Computed values

- half-Heusler CoMnTe: HSE06 formation energy -0.11 eV/atom
- Al$_5$Ir$_4$Pt [P4/mmm]: r2SCAN volume 13.7 Å³/atom
- L10 FePt: vdW-DF-cx density of states within about 0.2 eV of the Fermi level 0.640 states/eV per atom, mean Fermi velocity 5.056 10⁵ m/s, spin polarisation near the Fermi level -40.06 %, largest spin moment on one atom 2.865 μB [observed: ordered moment 2.8 μB (for Fe, by neutron diffraction, on a bulk sample)]
- Cd$_3$Hg$_2$S$_2$Te$_3$ [Imm2]: PBEsol (remark: without LO-TO splitting) highest zone-center phonon 253 cm-1